Computed values

formula; symmetry; system; method; remark; result; measured
CuAu-I Ga0.5Al0.5As; -; -; HSE06@PBE; -; "calculated largest energy gap near the Fermi level 1.516 eV; calculated occupied-unoccupied gap 1.516 eV"; -
Ge2SiN4; P21/m; neutral silicon antisite on the germanium site (site 1 of 2), calculated in a cell of 28 atoms; r²SCAN; -; "calculated largest energy gap near the Fermi level 3.454 eV; calculated occupied-unoccupied gap 3.454 eV"; -
Ga3AlN4; Pm; C substituting for N (site 1 of 4), 12.5% C; HSE06; -; "calculated largest energy gap near the Fermi level 2.416 eV; calculated occupied-unoccupied gap 0.000 eV; M_tot per cell 0.997 Bohr magnetons; highest spin moment of any atom 0.312 Bohr magnetons"; Al0.25Ga0.75N (alloy): optical gap 4.2 eV (film, nanostructure, 10 K, approximate absorption edge, waveguide layer in GaN quantum dot heterostructure, photoluminescence excitation)
Sc2YLaO6; R3; neutral vacant scandium site (site 1 of 2), calculated in a cell of 30 atoms; HSE06; -; "calculated largest energy gap near the Fermi level 3.605 eV; calculated occupied-unoccupied gap 1.626 eV; M_tot per cell 3 Bohr magnetons; highest spin moment of any atom 0.526 Bohr magnetons"; -
MgZn3O4; P3m1; -; HSE06@PBE; -; "calculated largest energy gap near the Fermi level 3.015 eV; calculated occupied-unoccupied gap 3.015 eV"; MgZn3O4 (alloy, P63mc): band gap 3.83 eV (film, optical absorption)
Ge4SSeTe2; Pm; -; PW91; -; "calculated largest energy gap near the Fermi level 0.696 eV; calculated occupied-unoccupied gap 0.696 eV"; -
SnS2; -; neutral vacant sulfur site in a sheet, calculated in a cell of 36 atoms; PBE; doubtful; calculated largest energy gap near the Fermi level 0.657 eV; -
CdO; P42/mnm; -; HSE06; -; "calculated largest energy gap near the Fermi level 1.120 eV; calculated occupied-unoccupied gap 1.120 eV"; CdO (Fm-3m): optical gap 2.29 eV (polycrystal, direct, Burstein-shifted, electron concentration 0.9 to 1.6e20 cm-3, photocurrent quantum yield spectra)
spinel Mn2ZnO4; -; -; r²SCAN0; not the ground state; "calculated largest energy gap near the Fermi level 3.660 eV; calculated occupied-unoccupied gap 3.660 eV; highest spin moment of any atom 3.793 Bohr magnetons"; band gap 1.7 eV (spinel, p-type)
ordered In0.25Ga0.75Se0.75S0.25; P3m1; neutral selenium antisite on the indium site, calculated in a cell of 32 atoms; vdW-DF-cx; -; "calculated largest energy gap near the Fermi level 0.690 eV; calculated occupied-unoccupied gap 0.020 eV"; -
MgSr2B2O6; C2/m; germanium-for-boron substitution, 25% Ge doping; HSE06@PBE; -; "calculated largest energy gap near the Fermi level 2.326 eV; calculated occupied-unoccupied gap 1.424 eV; M_tot per cell 1 Bohr magnetons; highest spin moment of any atom 0.173 Bohr magnetons"; undoped MgSr2B2O6 (C2/m): optical gap 7.21 eV (single crystal, UV cut-off edge in transmission)
LiOH; P4/nmm; neutral vacant lithium site, calculated in a cell of 48 atoms; HSE06+D3(BJ)-ATM; -; "calculated largest energy gap near the Fermi level 5.493 eV; calculated occupied-unoccupied gap 0.412 eV; M_tot per cell 1 Bohr magnetons; highest spin moment of any atom 0.086 Bohr magnetons"; -
ordered AlP0.5As0.5; R3m; neutral vacant aluminum site (next to 3 As and 1 P), calculated in a cell of 28 atoms; HSEsol; doubtful: the moment doesn't fit the electron count, so bands are partly filled on this k-mesh; "calculated largest energy gap near the Fermi level 1.105 eV; calculated occupied-unoccupied gap 0.000 eV; M_tot per cell 1.499 Bohr magnetons; highest spin moment of any atom 0.300 Bohr magnetons"; -
KCsSBr3I3; R3m; rubidium-for-cesium substitution, substituted fraction x = 1/4; HSE06@PBE; -; "calculated largest energy gap near the Fermi level 1.478 eV; calculated occupied-unoccupied gap 1.478 eV"; -
HfSnO4; I41md; neutral Hf-on-Sn antisite, 24-atom cell; HSE06@PBE; -; "calculated largest energy gap near the Fermi level 4.429 eV; calculated occupied-unoccupied gap 4.429 eV"; -
KCl; -; -; B3LYP; -; "calculated largest energy gap near the Fermi level 6.674 eV; calculated occupied-unoccupied gap 6.674 eV"; band gap 8.7 eV